Compound  Symmetry  Functional  Remark  Volume [Å^3/atom]  observed
TiSi  Cmmm, orthorhombic  r2SCAN  doubtful: a label or description may not fit the structure that was computed  14  -
Cu2BiO3  P21/c  r2SCAN  -  13  -
Mg3Sc4Cu  P4/mmm, tetragonal  MACE-MPA-0 (machine-learned potential)  -  22  -
Ag3AuIn8  P422  PET-OMat-S (machine-learned potential)  -  23  -
Ta3W2Mo  P3m1, trigonal  EAM (force field)  -  17  -
Ca2MgS3  P-3m1, trigonal  r2SCAN+rVV10  -  21  -
SrCa3Ag2Pd2  P-4m2  MACE-MPA-0 (machine-learned potential)  -  25  -
Mn  P6/mmm  MEAM (force field)  -  13  Mn (I-43m): volume 12.21 Å³/atom (298 K, diffraction)
RbHoS2  R-3m, rhombohedral  SevenNet-l3i5 (machine-learned potential)  not the ground state  27  volume 26.87 Å³/atom (293 K, diffraction)
HfTaSe2Te2  C2/m  r2SCAN+D3(BJ)-ATM  -  26  -
SrLa2ZrO6  R3, rhombohedral  PBEsol  -  16  -
Fr3Y2LuS6  C2/m, monoclinic  PBEsol  -  28  -
CsRb3F8  Immm, orthorhombic  PBEsol  -  19  -
Pd3Tl2SeS  R3m, rhombohedral  r2SCAN  -  21  -
Zr2TaSi2  P4/mbm  LDA  -  17  -
Ba8As4SeS  F-43m  r2SCAN  -  45  -
Ca2CrNbO6  P21/c  PET-OMat-S (machine-learned potential)  not the ground state  12  -
K3ScH2F4  C2/m, monoclinic  PBEsol  -  18  -
MgY2HfO6  P21/c, monoclinic  HSE06  -  12  -
Co4NiCu  P3m1, trigonal  EAM (force field)  -  11  -
Mg2HgZnSe4  I-4, tetragonal  HSE06  -  26  -
Ag2HgGeO2Te2  C2, monoclinic  r2SCAN  -  22  -
Cr4Fe  C2/m, monoclinic  PBEsol  -  11  -
NiBi3  Pnma, orthorhombic  MACE-MPA-0 (machine-learned potential)  -  27  -